Simulation summary

DFT-r2SCAN gives tetragonal LiPdCu4 (space group P4/mmm, tetragonal) an average volume per atom of 12.1 Å3/atom.
r2SCAN+rVV10 gives orthorhombic AgGe2SbTe4 (space group Cmmm, orthorhombic) an average volume per atom of 27.0 Å3/atom.
DFT-r2SCAN gives orthorhombic cadmium germanium phosphide (space group Pna21, orthorhombic) an average volume per atom of 22.5 Å3/atom. Measurements on CdGeP2 (I-42d) find a volume of 22.15 Å³/atom (diffraction).
DFT-r2SCAN gives orthorhombic perovskite praseodymium cobaltite (NM calculation) an average volume per atom of 10.9 Å3/atom. Experiment gives PrCoO3 (Pnma) a volume of 10.89 Å³/atom (diffraction).
DFT-HSE06 predicts that monoclinic TlSbF4 (space group P21/m, monoclinic) has an average volume per atom of 21.0 Å3/atom. In the lab, TlSbF4 (P21/c) shows a volume of 18.04 Å³/atom (diffraction).
DFT-r2SCAN gives trigonal LaBi2O6 (space group P-31m, trigonal) an average volume per atom of 16.0 Å3/atom.
DFT-r2SCAN gives Yb2SnGe2 (space group P4/mbm) an average volume per atom of 23.2 Å3/atom.
DFT-r2SCAN predicts that rhombohedral CoNiSi4 (space group R-3m, rhombohedral) has an average volume per atom of 12.6 Å3/atom.
DFT-r2SCAN predicts that BaNb2Si3O12 (space group P213) has an average volume per atom of 14.6 Å3/atom.
r2SCAN+rVV10 predicts that trigonal BaMg2CoH8 (space group P-3m1, trigonal) has an average volume per atom of 10.1 Å3/atom.
DFT-r2SCAN gives tetragonal SrMgAsF (space group P4/nmm, tetragonal) an average volume per atom of 20.8 Å3/atom.
DFT-r2SCAN predicts that monoclinic SrB2S4 (space group Cc, monoclinic) has an average volume per atom of 22.3 Å3/atom. In the lab, SrB2S4 (R-3) shows a volume of 21.93 Å³/atom (diffraction).
DFT-r2SCAN predicts that Sr2LuSbO6 (space group Fm-3m) has an average volume per atom of 13.9 Å3/atom.
DFT-r2SCAN gives Tl2Te3 (space group Pnma) an average volume per atom of 36.4 Å3/atom. Experiment gives Tl2Te3 (Cc) a volume of 32.91 Å³/atom (diffraction).
DFT-r2SCAN gives monoclinic TaO(AsO4) (space group Cc, monoclinic) an average volume per atom of 13.6 Å3/atom.
DFT-r2SCAN gives cubic TaVTc2 (space group Fm-3m, cubic) an average volume per atom of 14.8 Å3/atom.
DFT-r2SCAN gives Li2Be2AsP (space group P4/nmm) an average volume per atom of 13.7 Å3/atom.
r2SCAN+D4 gives monoclinic Bi2Cl (space group C2/m, monoclinic) an average volume per atom of 34.3 Å3/atom.
rev-vdW-DF2 gives tetragonal MgHfH4 (space group P4/mmm, tetragonal) an average volume per atom of 8.6 Å3/atom.
DFT-r2SCAN gives hexagonal DyPd2Ga3 (space group P6/mmm, hexagonal) an average volume per atom of 17.2 Å3/atom.
DFT-r2SCAN gives orthorhombic NaTaWB6 (space group Pbam, orthorhombic) an average volume per atom of 9.7 Å3/atom.
r2SCAN+rVV10 gives monoclinic Zr2HS3Br3 (space group Cm, monoclinic) an average volume per atom of 25.4 Å3/atom.
DFT-r2SCAN predicts that orthorhombic NaTlSe (space group Pnma, orthorhombic) has an average volume per atom of 27.3 Å3/atom.
DFT-r2SCAN gives trigonal SrLuCu2Sb2 (space group P-3m1, trigonal) an average volume per atom of 23.4 Å3/atom.